Computed values

We ran r2SCAN+D3(BJ) on C26H8F4N4S2 (No. 14) (at 1 GPa) and found that its atomic volume is 10.8 Å^3/atom. Measurements on C26H8F4N4S2 (P21/c) at ambient pressure find a volume of 12.05 Å³/atom (298 K, diffraction).
When Ga2AlB2N5 (No. 160) is calculated with r2SCAN meta-GGA, the atomic volume is 9.0 Å^3/atom.
We ran GGA-PBEsol on Sc5PdIn4 (No. 123) and found that its atomic volume is 20.9 Å^3/atom.
When Pt10CuNi (P2/m) is calculated with PET-OMat-S (machine-learned potential), the atomic volume is 15.2 Å^3/atom.
We ran r2SCAN meta-GGA on Zr2Rh4NiIr (No. 65) and found that its atomic volume is 14.9 Å^3/atom.
When CoCuAl (No. 107) (+0.75% uniaxial strain along [100]) is calculated with r2SCAN meta-GGA, the atomic volume is 11.6 Å^3/atom.
We ran PET-OMAD-S (machine-learned potential) on B2 PdAl (-0.8% biaxial strain in the (001) plane) and found that its atomic volume is 14.0 Å^3/atom.
When Mn2Rh3Ge (No. 164) (at 9 GPa) is calculated with GGA-PBEsol, the atomic volume is 13.0 Å^3/atom.
We ran r2SCAN meta-GGA on NaSnSb (P63mc) and found that its atomic volume is 31.8 Å^3/atom.
When LiFeF6 (R-3) is calculated with r2SCAN meta-GGA, the atomic volume is 12.4 Å^3/atom.
We ran GGA-PBEsol on Ag3Cu3Sn2 (No. 160) (at 6 GPa) and found that its atomic volume is 15.4 Å^3/atom.
When C4O2Se4 (No. 14) (+0.75% biaxial strain in the (010) plane) is calculated with rVV10, the atomic volume is 19.0 Å^3/atom.
We ran MACE-MPA-0 (machine-learned potential) on LaCe2Sn3Bi6 (No. 12) (+3% uniaxial strain along [010]) and found that its atomic volume is 29.7 Å^3/atom.
We ran HSE06+D3 on carbon dioxide-III (at 1 GPa) and found that its atomic volume is 13.7 Å^3/atom. Experiment gives CO2 (Pa-3) at ambient pressure a volume of 14.82 Å³/atom (150 K, diffraction).
We ran SevenNet-0 (machine-learned potential) on Zr2PdMn3Al2 (P3m1) (-1.6% biaxial strain in the (10-10) plane) and found that its atomic volume is 15.6 Å^3/atom.
We ran MACE-MPA-0 (machine-learned potential) on titanium dioxide (No. 194) (at 2 GPa) and found that its atomic volume is 24.3 Å^3/atom. In the lab, TiO2 (P42/mnm) at ambient pressure shows a volume of 10.39 Å³/atom (diffraction).
When HfSi5N8 (No. 82) (+1% biaxial strain in the (001) plane) is calculated with HSE06 hybrid DFT, the atomic volume is 10.4 Å^3/atom.
When rock-salt indium monotelluride (+2% uniaxial strain along [110]) is calculated with GGA-PBEsol, the atomic volume is 29.4 Å^3/atom. In the lab, unstrained InTe (Fm-3m) shows a volume of 29.22 Å³/atom (diffraction).
We ran GGA-PBEsol on Ag2CuSiS2Se2 (C2) and found that its atomic volume is 21.0 Å^3/atom.
When V6CrMn (No. 65) (at 5 GPa) is calculated with SevenNet-l3i5 (machine-learned potential), the atomic volume is 12.5 Å^3/atom.
When YScAl6 (No. 123) is calculated with N12, the atomic volume is 18.3 Å^3/atom.
When Au6Cu2Zn (Fmmm) is calculated with optB88-vdW, the atomic volume is 16.3 Å^3/atom.
When Cu3AgIn5 (No. 119) is calculated with r2SCAN meta-GGA, the atomic volume is 20.2 Å^3/atom.
We ran HSE06 hybrid DFT on Sr2GaP2O8F2 (No. 14) (-0.75% biaxial strain in the (001) plane) and found that its atomic volume is 12.8 Å^3/atom.
We ran SevenNet-0 (machine-learned potential) on Pt2MnGa (Fm-3m) and found that its atomic volume is 15.1 Å^3/atom.
When Cs2CuAuI6 (No. 139) is calculated with PET-OMAD-S (machine-learned potential), the atomic volume is 38.3 Å^3/atom.
When CoNb (No. 221) is calculated with MS1, the atomic volume is 14.6 Å^3/atom.
We ran GFN1-xTB (tight binding) on tungsten diselenide (No. 187) (remark: doubtful: it relaxed to a cell whose proportions differ from the given one's by over 8%) and found that its atomic volume is 19.4 Å^3/atom. In experiments on WSe2 (P63/mmc), the volume is 20.15 Å³/atom (diffraction).
We ran r2SCAN meta-GGA on ScB3N4 (P-43m) (P-43m order) and found that its atomic volume is 7.8 Å^3/atom.
We ran DFT-LDA on Pt4PdNi5 (No. 123) and found that its atomic volume is 12.4 Å^3/atom.
We ran GGA-PBEsol on ordered W0.75Mo0.25Si2 (No. 65) (+3.6% biaxial strain in the (010) plane) and found that its atomic volume is 14.2 Å^3/atom.
We ran r2SCAN+D3(BJ) on C5H11NO5 (No. 9) and found that its atomic volume is 8.0 Å^3/atom. In the lab, it shows a volume of 8.36 Å³/atom (122 K, diffraction).